First-principles data

With r²SCAN+rVV10, we obtain for HgTlPbAs in P3m1 an average volume per atom of 32 Å³/atom.
With r²SCAN, we obtain for FeNiPt in C2 an average volume per atom of 13 Å³/atom.
Calculations on Sc2Ni4Pd2B in P4/mmm with r²SCAN yield an average volume per atom of 13 Å³/atom.
Calculations on PdAu4Bi10 in R-3m with r²SCAN+rVV10 yield an average volume per atom of 28 Å³/atom.
With r²SCAN, we obtain for Zn4Ga2Al in R-3m an average volume per atom of 16 Å³/atom.
Calculations on MgCrF₅ in P2₁2₁2₁ with r²SCAN+U yield an average volume per atom of 11 Å³/atom.
With r²SCAN, we obtain for TlPrMo₂O₈ in Pbcn an average volume per atom of 17 Å³/atom.
Calculations on Pd2Pt5Zn2 in C2/m with r²SCAN yield an average volume per atom of 15 Å³/atom.
With r²SCAN, we obtain for Li₂MgZrO₄ in I4̄m2 an average volume per atom of 10 Å³/atom.
With r²SCAN+rVV10, we obtain for lead selenide (PbSe) in I4/mmm an average volume per atom of 31 Å³/atom. In experiments on PbSe (Fm-3m), the volume is 28.67 Å³/atom (298 K, diffraction).
Calculations on NaGd3Ti2Sb2O14 in C2/m with r²SCAN yield an average volume per atom of 12 Å³/atom.
With r²SCAN+rVV10, we obtain for Cu₂Br₃ in Cc an average volume per atom of 24 Å³/atom.
With r²SCAN+U, we obtain for Rb₂CrPu₃O₁₂ in C2/m an average volume per atom of 17 Å³/atom.
With r²SCAN, we obtain for MgTi₃Ir₄ in R3̄m an average volume per atom of 15 Å³/atom.
Calculations on RbK₂NpCl₆ in P2₁/c with r²SCAN+U yield an average volume per atom of 34 Å³/atom.
With r²SCAN, we obtain for Rb2PbP4O12 in I-4 an average volume per atom of 16 Å³/atom.
With r²SCAN, we obtain for Pt₂Zn₃Ge₂ in P6₃/mmc an average volume per atom of 17 Å³/atom.
With r²SCAN, we obtain for SrAgIO₆ in P312 an average volume per atom of 15 Å³/atom.
With r²SCAN+rVV10, we obtain for Tl₂TiI₂Br₄ in I4/mmm an average volume per atom of 32 Å³/atom.
Calculations on AgCrTiS₄ in P2/m with r²SCAN yield an average volume per atom of 19 Å³/atom.
With r²SCAN+rVV10, we obtain for LuMnInSe₃ in Cmcm an average volume per atom of 26 Å³/atom.
With r²SCAN+rVV10, we obtain for C18H30N8NiO10 in P-1 an average volume per atom of 9 Å³/atom.
Calculations on Co₂Zn₁₁ in I4̄3m with r²SCAN yield an average volume per atom of 13 Å³/atom. Experimentally, Co2Zn11 (I-43m) has a volume of 13.86 Å³/atom (296 K, diffraction).
Calculations on Sc₆P₃Se₂S in C2/m with r²SCAN yield an average volume per atom of 19 Å³/atom.
With r²SCAN+rVV10, we obtain for KAuH2Cl8 in P-1 an average volume per atom of 24 Å³/atom.
With r²SCAN, we obtain for HgPbP₁₄ in Pnma an average volume per atom of 23 Å³/atom. Experimentally, HgPbP14 (Pnma) has a volume of 21.27 Å³/atom (diffraction).
Calculations on DyMgIn in P-62m with r²SCAN yield an average volume per atom of 25 Å³/atom.
Calculations on Ta₄NiP in P4/mcc with r²SCAN yield an average volume per atom of 15 Å³/atom.
Calculations on EuMgPb2 in P4/mmm with r²SCAN yield an average volume per atom of 28 Å³/atom.
With r²SCAN, we obtain for Tl2HgCdF6 in C2/m an average volume per atom of 17 Å³/atom.
With r²SCAN+U, we obtain for fluorite plutonium dioxide an average volume per atom of 13 Å³/atom. When it is measured, the volume is 13.09 Å³/atom (diffraction).
With r²SCAN+U, we obtain for RbUCl₆ in R3̄m an average volume per atom of 32 Å³/atom.